AuBr (I41/amd): theory against experiment

### Volume
| source | value | notes |
|---|---|---|
| DFT-PBEsol | 27.83 Å³/atom | calculated |
| DFT-PBE | 32.62 Å³/atom | calculated |
| MACE-MPA-0 (machine-learned potential) | 32.07 Å³/atom | calculated |
| DFT-r2SCAN | 29.4 Å³/atom | calculated |
| AM05 | 30.33 Å³/atom | calculated |
| PET-OMAD-S (machine-learned potential) | 27.73 Å³/atom | calculated |
| experiment | 27.85 Å³/atom | diffraction |

### Lattice constant a
| source | value | notes |
|---|---|---|
| DFT-r2SCAN | 7.155 Å | calculated |
| DFT-PBE | 7.471 Å | calculated |
| experiment | 6.94 Å | diffraction |

### Lattice constant c
| source | value | notes |
|---|---|---|
| DFT-r2SCAN | 9.188 Å | calculated |
| DFT-PBE | 9.353 Å | calculated |
| experiment | 9.252 Å | diffraction |